| formula | space group | case | lab value | functional | remark | result |
|---|---|---|---|---|---|---|
| ordered GaP₀.₂As₀.₈ | R3m | (0001) in-plane biaxial strain of +1% | unstrained GaP0.2As0.8 (alloy, F-43m): band gap = 1.65 eV (300 K, direct, electroreflectance) | DFT (PBEsol) | - | theoretical energy band gap 0.5 eV |
| zirconium tungsten antimonide (Zr₃W₃Sb₂) | R32 | - | - | PET-MAD-S 1.6 (machine-learned potential) | - | lowest Γ-point phonon frequency excluding acoustic modes (imaginary reported as negative) 80.92 cm⁻¹ |
| Ca6As2Cl3Br3 | P4mm | - | - | PET-OMAD-S (machine-learned potential) | - | heat of formation -2.0 eV per atom |
| ordered Sc₀.₆Al₀.₄N | I4/mmm | - | - | PET-OMAD-S (machine-learned potential) | - | V/N 10 Å³/atom |
| hafnium zirconium titanium oxide (HfZr₂TiO₈) | P2/m | - | - | RPBE | doubtful | directionally averaged hole effective mass (harmonic mean) 0.702 m_e |
| ordered HgS₀.₅Se₀.₅ | Cm | - | - | DFT (PBEsol) | doubtful: it includes the strain energy of another functional's geometry | heat of formation -0.2 eV per atom |
| calcium manganese silicide (CaMnSi) | P4/nmm | uniaxial strain ∥ [001]: -0.75% | unstrained CaMnSi (P4/nmm): volume = 20.82 Å³/atom (diffraction) | DFT (PBE) | - | V/N 20 Å³/atom |
| BaMn4B | Pnma | - | - | DFT (PBE) | - | V/N 16 Å³/atom |